[DFT (r2SCAN)] FeCo5Ga4 [P4/mmm]: maximum on-site magnetic moment = 3.09 Bohr magnetons, saturation magnetisation μ_0M_s = 0.51 T, absolute spin polarisation at the Fermi level = 5 %, magnetic energy difference ΔE = E_other − E_FM (lowest-energy other order) = 118 meV per magnetic atom
[DFT (r2SCAN)] La4N2Ni [Cmcm, orthorhombic] (remark: the magnetic order is undecided): maximum on-site magnetic moment = 0.05 Bohr magnetons, saturation magnetisation μ_0M_s = 0.04 T, absolute spin polarisation at the Fermi level = 9 %
[DFT (r2SCAN)] ordered MnCoNiGe0.25Si0.75 [Cmmm, orthorhombic]: maximum on-site magnetic moment = 3.48 Bohr magnetons, saturation magnetisation μ_0M_s = 1.36 T, absolute spin polarisation at the Fermi level = 33 %, magnetic energy difference ΔE = E_other − E_FM (lowest-energy other order) = 85 meV per magnetic atom
[hybrid DFT (HSE06)] Ba11BiCu6O36W6 [P1, triclinic]: maximum on-site magnetic moment = 0.78 Bohr magnetons, saturation magnetisation μ_0M_s = 0.01 T
[DFT (r2SCAN)] L12-ordered CoNi3: maximum on-site magnetic moment = 2.08 Bohr magnetons, saturation magnetisation μ_0M_s = 1.14 T, absolute spin polarisation at the Fermi level = 80 %, magnetic energy difference ΔE = E_other − E_FM (lowest-energy other order) = 70 meV per magnetic atom; vs measured: Co0.25Ni0.75 (alloy, fcc, Fm-3m): saturation moment per atom 0.876 μB (298 K); CoNi3 (alloy, Fm-3m): ordered moment 1.9 μB (for Co, neutron diffuse scattering)
[DFT (r2SCAN)] Co3LaNi2 [P6/mmm, hexagonal] (remark: the magnetic order is undecided): maximum on-site magnetic moment = 1.80 Bohr magnetons, saturation magnetisation μ_0M_s = 0.69 T, absolute spin polarisation at the Fermi level = 65 %, magnetic energy difference ΔE = E_other − E_FM (lowest-energy other order) = 1 meV per magnetic atom
[DFT (r2SCAN)] Ni6RuPt5 [Pmmm]: maximum on-site magnetic moment = 1.62 Bohr magnetons, saturation magnetisation μ_0M_s = 0.64 T, absolute spin polarisation at the Fermi level = 45 %, magnetic energy difference ΔE = E_other − E_FM (lowest-energy other order) = 30 meV per magnetic atom
[r²SCAN+U] α-Cu3V2O8 [P-1]: maximum on-site magnetic moment = 0.72 Bohr magnetons, saturation magnetisation μ_0M_s = 0.00 T, magnetic energy difference ΔE = E_other − E_FM (lowest-energy other order) = -5 meV per magnetic atom
[r²SCAN0] Br32Ca16Cs15I16Rh [Cm, monoclinic] (remark: the magnetic order is undecided): maximum on-site magnetic moment = 1.67 Bohr magnetons, saturation magnetisation μ_0M_s = 0.01 T
[hybrid DFT (HSE06)] BiIMn3O24Se7 [P1, triclinic] (remark: the magnetic order is undecided): maximum on-site magnetic moment = 2.56 Bohr magnetons, saturation magnetisation μ_0M_s = 0.06 T, magnetic energy difference ΔE = E_other − E_FM (lowest-energy other order) = -2 meV per magnetic atom
[r²SCAN+rVV10] As8NbPd [P-31c, trigonal]: maximum on-site magnetic moment = 0.49 Bohr magnetons, saturation magnetisation μ_0M_s = 0.04 T, absolute spin polarisation at the Fermi level = 24 %, magnetic energy difference ΔE = E_other − E_FM (lowest-energy other order) = 10 meV per magnetic atom
[DFT (PBEsol)] V20PTe15 [Pm] (remark: the magnetic order is undecided): maximum on-site magnetic moment = 0.89 Bohr magnetons, saturation magnetisation μ_0M_s = 0.00 T, absolute spin polarisation at the Fermi level = 4 %, magnetic energy difference ΔE = E_other − E_FM (lowest-energy other order) = -11 meV per magnetic atom
[DFT (r2SCAN)] Cl16Li31MnO8 [P4mm, tetragonal]: maximum on-site magnetic moment = 4.10 Bohr magnetons, saturation magnetisation μ_0M_s = 0.09 T
[r²SCAN+rVV10] 2H-Te2V: maximum on-site magnetic moment = 1.22 Bohr magnetons, saturation magnetisation μ_0M_s = 0.00 T, magnetic energy difference ΔE = E_other − E_FM (lowest-energy other order) = -4 meV per magnetic atom
[hybrid DFT (HSE06)] CuGdKO6W [P2_1, monoclinic]: maximum on-site magnetic moment = 6.86 Bohr magnetons, saturation magnetisation μ_0M_s = 0.00 T, magnetic energy difference ΔE = E_other − E_FM (lowest-energy other order) = -3 meV per magnetic atom
[DFT (r2SCAN)] CrB-type BMn: maximum on-site magnetic moment = 2.16 Bohr magnetons, saturation magnetisation μ_0M_s = 1.46 T, absolute spin polarisation at the Fermi level = 8 %, magnetic energy difference ΔE = E_other − E_FM (lowest-energy other order) = 5 meV per magnetic atom; vs measured: saturation moment per atom 0.77 μB (10 K, vibrating-sample magnetometry)
[DFT (r2SCAN)] Pd2TeTi3 [I4/mmm, tetragonal] (remark: the magnetic order is undecided): maximum on-site magnetic moment = 0.88 Bohr magnetons, saturation magnetisation μ_0M_s = 0.13 T, absolute spin polarisation at the Fermi level = 18 %, magnetic energy difference ΔE = E_other − E_FM (lowest-energy other order) = -12 meV per magnetic atom
[r²SCAN+rVV10] CsN16Si8Ta4 [P-6m2, hexagonal]: maximum on-site magnetic moment = 0.18 Bohr magnetons, saturation magnetisation μ_0M_s = 0.00 T, magnetic energy difference ΔE = E_other − E_FM (lowest-energy other order) = -11 meV per magnetic atom
[hybrid DFT (HSE06)] LaLuO5V [Pnma, orthorhombic]: maximum on-site magnetic moment = 0.71 Bohr magnetons, saturation magnetisation μ_0M_s = 0.00 T, magnetic energy difference ΔE = E_other − E_FM (lowest-energy other order) = -10 meV per magnetic atom
[r²SCAN+U] Mn5O12Si3 [I4_1/acd, tetragonal]: maximum on-site magnetic moment = 4.41 Bohr magnetons, saturation magnetisation μ_0M_s = 1.29 T, magnetic energy difference ΔE = E_other − E_FM (lowest-energy other order) = 1 meV per magnetic atom
[r²SCAN+rVV10] Gd3NTe3 [P2_1/c, monoclinic]: maximum on-site magnetic moment = 6.86 Bohr magnetons, saturation magnetisation μ_0M_s = 0.00 T, magnetic energy difference ΔE = E_other − E_FM (lowest-energy other order) = -2 meV per magnetic atom
[DFT (r2SCAN)] Al3CrMoSi [P4mm, tetragonal]: maximum on-site magnetic moment = 3.12 Bohr magnetons, saturation magnetisation μ_0M_s = 0.00 T, absolute spin polarisation at the Fermi level = 0.00 %, magnetic energy difference ΔE = E_other − E_FM (lowest-energy other order) = -24 meV per magnetic atom
[r²SCAN+U+rVV10] MnO7Te2 [P-3, trigonal]: maximum on-site magnetic moment = 2.58 Bohr magnetons, saturation magnetisation μ_0M_s = 0.00 T, magnetic energy difference ΔE = E_other − E_FM (lowest-energy other order) = -5 meV per magnetic atom
[r²SCAN+U] BeCr7O48Sr16W8 [C2, monoclinic]: maximum on-site magnetic moment = 2.33 Bohr magnetons, saturation magnetisation μ_0M_s = 0.17 T, magnetic energy difference ΔE = E_other − E_FM (lowest-energy other order) = -25 meV per magnetic atom
[DFT (r2SCAN)] TiCoPo [F-43m]: maximum on-site magnetic moment = 0.74 Bohr magnetons, saturation magnetisation μ_0M_s = 0.00 T, absolute spin polarisation at the Fermi level = 0.00 %, magnetic energy difference ΔE = E_other − E_FM (lowest-energy other order) = -9 meV per magnetic atom
[DFT (r2SCAN)] As7Cu4O24Te [Pmm2, orthorhombic] (remark: the magnetic order is undecided): maximum on-site magnetic moment = 0.69 Bohr magnetons, saturation magnetisation μ_0M_s = 0.11 T, absolute spin polarisation at the Fermi level = 84 %, magnetic energy difference ΔE = E_other − E_FM (lowest-energy other order) = 2 meV per magnetic atom
[r²SCAN+rVV10] MoO8PSi7Sr23 [Pm, monoclinic]: maximum on-site magnetic moment = 2.30 Bohr magnetons, saturation magnetisation μ_0M_s = 0.00 T, magnetic energy difference ΔE = E_other − E_FM (lowest-energy other order) = -26 meV per magnetic atom
[DFT (r2SCAN)] IrVO4 [Cmmm] (remark: the magnetic order is undecided): maximum on-site magnetic moment = 0.80 Bohr magnetons, saturation magnetisation μ_0M_s = 0.13 T, absolute spin polarisation at the Fermi level = 32 %, magnetic energy difference ΔE = E_other − E_FM (lowest-energy other order) = 0.0 meV per magnetic atom
[DFT (r2SCAN)] CsCu6O8 [Cmmm]: maximum on-site magnetic moment = 0.49 Bohr magnetons, saturation magnetisation μ_0M_s = 0.00 T, absolute spin polarisation at the Fermi level = 0.00 %, magnetic energy difference ΔE = E_other − E_FM (lowest-energy other order) = -6 meV per magnetic atom
[DFT (r2SCAN)] Co2Ge3Ni [Cmmm, orthorhombic] (remark: the magnetic order is undecided): maximum on-site magnetic moment = 0.37 Bohr magnetons, saturation magnetisation μ_0M_s = 0.00 T, absolute spin polarisation at the Fermi level = 0.00 %, magnetic energy difference ΔE = E_other − E_FM (lowest-energy other order) = -2 meV per magnetic atom
[DFT (r2SCAN)] Ag2AlNiO4 [P2/m, monoclinic] (remark: the magnetic order is undecided): maximum on-site magnetic moment = 0.95 Bohr magnetons, saturation magnetisation μ_0M_s = 0.13 T, absolute spin polarisation at the Fermi level = 100 %, magnetic energy difference ΔE = E_other − E_FM (lowest-energy other order) = 4 meV per magnetic atom
[r²SCAN+rVV10] CsSb3Ti3 [C2/m, monoclinic] (remark: the magnetic order is undecided): maximum on-site magnetic moment = 0.54 Bohr magnetons, saturation magnetisation μ_0M_s = 0.00 T, absolute spin polarisation at the Fermi level = 0.00 %, magnetic energy difference ΔE = E_other − E_FM (lowest-energy other order) = -3 meV per magnetic atom